DFT results

Task: estimate the PET-OMat-S (machine-learned potential) result for WCrSi3C5 (space group P3m1) (remark: without LO-TO splitting).
Answer: highest optical phonon frequency at Γ 794 cm⁻¹

Task: estimate the PBEsol result for InSiO3 (space group P-31m) (-2% uniaxial strain along [1-100]).
Answer: theoretical bandgap energy 1.9 eV

Q: What does LDA give for Mg2Cu (space group Fm-3m)?
A: The volume is 19 Å³/atom.
In experiments on Mg2Cu (Fddd), the volume is 18.22 Å³/atom (diffraction).

Task: estimate the HSE06 result for NbCo4Pt (space group F-43m) (-1.5% biaxial strain in the (001) plane).
Answer: total magnetic moment per atom 1.1 μB per atom